DFT results

HSE06 hybrid DFT predicts that ordered AlAs$_{0.875}$Sb$_{0.125}$ (space group C2) has a calculated width of the largest electronic gap close to E$_{F}$ of 1.949 eV and a calculated HOMO-LUMO energy gap ΔE$_{HL}$ of 1.949 eV.

HSE06 hybrid DFT gives Sn substituting for Ti in TiO2 (space group Pnma) (1 in 8) a calculated width of the largest electronic gap close to E$_{F}$ of 4.418 eV and a calculated HOMO-LUMO energy gap ΔE$_{HL}$ of 4.418 eV. In experiments on undoped TiO2 (anatase, I41/amd), the band gap is 3.14 eV (powder, single-beam photoacoustic spectroscopy).

r2SCAN meta-GGA predicts that a neutral $\mathrm{As_{Al}}$ center in CuPt-ordered Al$_{0.5}$Ga$_{0.5}$As (28-atom cell) has a calculated width of the largest electronic gap close to E$_{F}$ of 0.660 eV and a calculated HOMO-LUMO energy gap ΔE$_{HL}$ of 0.258 eV.

PBE0 gives ordered HgTe$_{0.25}$S$_{0.75}$ (space group P$\bar{4}$3m) a calculated width of the largest electronic gap close to E$_{F}$ of 0.758 eV and a calculated HOMO-LUMO energy gap ΔE$_{HL}$ of 0.758 eV.

r2SCAN meta-GGA predicts that a neutral $\mathrm{V_{S}}$ center (next to 3 Mg and 3 Pb) in ordered MgPbS$_{0.5}$Se$_{1.5}$ (space group P1) (32-atom cell) has a calculated width of the largest electronic gap close to E$_{F}$ of 0.660 eV and a calculated HOMO-LUMO energy gap ΔE$_{HL}$ of 0.660 eV.

r2SCAN+D3(BJ) predicts that YScSi2O7 (space group C2) has a calculated width of the largest electronic gap close to E$_{F}$ of 5.293 eV and a calculated HOMO-LUMO energy gap ΔE$_{HL}$ of 5.293 eV.

HSE06 hybrid DFT predicts that a neutral Si vacancy in TiSiO4 (space group Cmmm) (24-atom cell) has a calculated width of the largest electronic gap close to E$_{F}$ of 1.725 eV, a calculated HOMO-LUMO energy gap ΔE$_{HL}$ of 0.466 eV, a M$_{tot}$ per cell of 4 Bohr magnetons and a maximum local spin moment of 0.911 Bohr magnetons.

HSE06 hybrid DFT gives cubic perovskite strontium titanate a calculated width of the largest electronic gap close to E$_{F}$ of 3.257 eV and a calculated HOMO-LUMO energy gap ΔE$_{HL}$ of 3.257 eV. In experiments on it, the band gap is 3.25 eV (perovskite, ellipsometry).

optB88-vdW predicts that a $\mathrm{Cl_{F}}$ center (next to 3 Ca, 6 F and 1 Pb) in Ca$_{3}$PbF$_{8}$ (space group Cmmm) (1 in 16) has a calculated width of the largest electronic gap close to E$_{F}$ of 4.895 eV and a calculated HOMO-LUMO energy gap ΔE$_{HL}$ of 4.895 eV.

DFT (PBEsol) predicts that Nb substituting for Zr in BaZrO3 (space group Cmmm) (under +1.2% of biaxial strain in the (110) plane, 25% Nb) has a calculated width of the largest electronic gap close to E$_{F}$ of 2.577 eV and a calculated HOMO-LUMO energy gap ΔE$_{HL}$ of 0.000 eV. In experiments on undoped BaZrO3 (cubic perovskite, Pm-3m), the band gap is 4.8 eV (powder, UV-visible spectroscopy).

HSE06@PBE gives a neutral $\mathrm{V_{S}}$ center (site 1 of 5) in ordered Cd$_{0.2}$Zn$_{0.8}$S (space group Cm) (30-atom cell) a calculated width of the largest electronic gap close to E$_{F}$ of 2.678 eV and a calculated HOMO-LUMO energy gap ΔE$_{HL}$ of 2.678 eV. Experimentally, Cd0.2Zn0.8S (alloy, F-43m) has a band gap of 3.25 eV (film, 190 nm, optical absorption).

DFT (PBE) predicts that GeSi$_{11}$ (space group P3m1) has a calculated width of the largest electronic gap close to E$_{F}$ of 0.369 eV and a calculated HOMO-LUMO energy gap ΔE$_{HL}$ of 0.369 eV.

DFT (PBE) predicts that a $\mathrm{Ir_{Os}}$ center (site 2 of 2) in OsSi (osmium monosilicide) (space group R3) (under +1% of biaxial strain in the (111) plane, 25% Ir) has a calculated width of the largest electronic gap close to E$_{F}$ of 0.421 eV and a calculated HOMO-LUMO energy gap ΔE$_{HL}$ of 0.000 eV. Experimentally, undoped OsSi (P213) has a band gap of 0.34 eV (direct).

DFT (PBEsol) gives a $\mathrm{Au_{Mg}}$ center in MgO (magnesium oxide) (3.7% Au) a calculated width of the largest electronic gap close to E$_{F}$ of 1.728 eV and a calculated HOMO-LUMO energy gap ΔE$_{HL}$ of 0.447 eV. When undoped MgO (rocksalt, Fm-3m) is measured, the band gap is 7.5 eV (approximate value).

rSCAN predicts that Ga$_{5}$AlN$_{6}$ (space group P3m1) has a calculated width of the largest electronic gap close to E$_{F}$ of 2.784 eV and a calculated HOMO-LUMO energy gap ΔE$_{HL}$ of 2.784 eV.

DFT (PBE) predicts that YIn2AlO6 (space group R3) has a calculated width of the largest electronic gap close to E$_{F}$ of 2.593 eV and a calculated HOMO-LUMO energy gap ΔE$_{HL}$ of 2.593 eV.

PBE0 predicts that SbSeI (antimony selenoiodide) (space group P2$_{1}$/c) has a calculated width of the largest electronic gap close to E$_{F}$ of 2.597 eV and a calculated HOMO-LUMO energy gap ΔE$_{HL}$ of 2.597 eV. Experimentally, SbSeI (Pnma) has an optical gap of 1.66 eV (single crystal, 300 K, optical transmission).

DFT-LDA predicts that chalcopyrite CuBS$_{2}$ has a calculated width of the largest electronic gap close to E$_{F}$ of 1.635 eV and a calculated HOMO-LUMO energy gap ΔE$_{HL}$ of 1.635 eV. In the lab, CuBS2 (I-42d) shows an optical gap of 3.61 eV (at an unstated temperature, by diffuse reflectance, on a powder).

r2SCAN0 gives MnSbSe$_{2}$I (space group C2/m) a calculated width of the largest electronic gap close to E$_{F}$ of 2.780 eV, a calculated HOMO-LUMO energy gap ΔE$_{HL}$ of 2.780 eV and a maximum local spin moment of 4.594 Bohr magnetons.

revPBE gives a neutral Pb vacancy in rock-salt PbTe (space group Fm-3m) (32-atom cell) a calculated width of the largest electronic gap close to E$_{F}$ of 0.735 eV and a calculated HOMO-LUMO energy gap ΔE$_{HL}$ of 0.000 eV. In experiments on undoped PbTe (Fm-3m), the band gap is 0.3 eV (298 K).

PBEsol0 predicts that a neutral Al-on-As antisite in Al2AsSb (space group R3m) (28-atom cell) (remark: doubtful) has a calculated width of the largest electronic gap close to E$_{F}$ of 0.779 eV and a M$_{tot}$ per cell of 2 Bohr magnetons.

PBE+D3(BJ) predicts that a $\mathrm{P_{S}}$ center (site 5 of 6) in ordered W$_{0.75}$Mo$_{0.25}$S$_{1.5}$Se$_{0.5}$ (space group Pm) (1 in 12) has a calculated width of the largest electronic gap close to E$_{F}$ of 0.627 eV and a calculated HOMO-LUMO energy gap ΔE$_{HL}$ of 0.000 eV.

PBE0 predicts that a neutral Br vacancy (next to 1 Li) in Cs4LiFeBr8 (space group P4/mmm) (28-atom cell) (remark: doubtful) has a calculated width of the largest electronic gap close to E$_{F}$ of 2.521 eV.

RPBE predicts that Zn substituting for Al in wurtzite AlAs (space group P63mc) (25% Zn) has a calculated width of the largest electronic gap close to E$_{F}$ of 1.200 eV and a calculated HOMO-LUMO energy gap ΔE$_{HL}$ of 0.000 eV. Experimentally, undoped AlAs (F-43m) has a band gap of 2.23 eV.

r2SCAN+rVV10 gives ordered W$_{0.75}$Mo$_{0.25}$O$_{3}$ (space group Pmm2) a calculated width of the largest electronic gap close to E$_{F}$ of 0.671 eV and a calculated HOMO-LUMO energy gap ΔE$_{HL}$ of 0.671 eV.

DFT (PBEsol) gives Ti substituting for Sc (site 2 of 2) in YSc2InN4 (space group I-4m2) (12.5% Ti) a calculated width of the largest electronic gap close to E$_{F}$ of 0.468 eV and a calculated HOMO-LUMO energy gap ΔE$_{HL}$ of 0.000 eV.

HSE06@PBE gives P substituting for N in NaNO3 (space group C2/c) (1 in 6) a calculated width of the largest electronic gap close to E$_{F}$ of 5.156 eV and a calculated HOMO-LUMO energy gap ΔE$_{HL}$ of 5.156 eV.

RPBE predicts that a neutral $\mathrm{V_{Cd}}$ center (site 1 of 5) in ordered CdSe$_{0.4}$Te$_{0.6}$ (space group Cm) (30-atom cell) has a calculated width of the largest electronic gap close to E$_{F}$ of 0.918 eV and a calculated HOMO-LUMO energy gap ΔE$_{HL}$ of 0.000 eV. Experimentally, undoped CdSe0.4Te0.6 (alloy) has a band gap of 1.32 eV (minimum of gap versus composition).

HSE06 hybrid DFT gives As substituting for S (site 1 of 3) in Cd4ZnS3Se2 (space group Cm) (1 in 9) a calculated width of the largest electronic gap close to E$_{F}$ of 1.448 eV and a calculated HOMO-LUMO energy gap ΔE$_{HL}$ of 0.000 eV.

HSEsol gives a $\mathrm{N_{O}}$ center (site 8 of 8) in ordered Hf$_{0.75}$Zr$_{0.25}$O$_{2}$ (space group P1) (1 in 16) (remark: doubtful) a calculated width of the largest electronic gap close to E$_{F}$ of 2.645 eV.

PBE0@PBE gives a neutral S-on-Se antisite in CdMgSSe (space group R3m) (28-atom cell) a calculated width of the largest electronic gap close to E$_{F}$ of 3.207 eV and a calculated HOMO-LUMO energy gap ΔE$_{HL}$ of 3.207 eV.

HSE06+D3(BJ)-ATM gives a $\mathrm{Bi_{As}}$ center in thortveitite-type magnesium pyroarsenate (1 in 6) a calculated width of the largest electronic gap close to E$_{F}$ of 3.606 eV and a calculated HOMO-LUMO energy gap ΔE$_{HL}$ of 3.606 eV.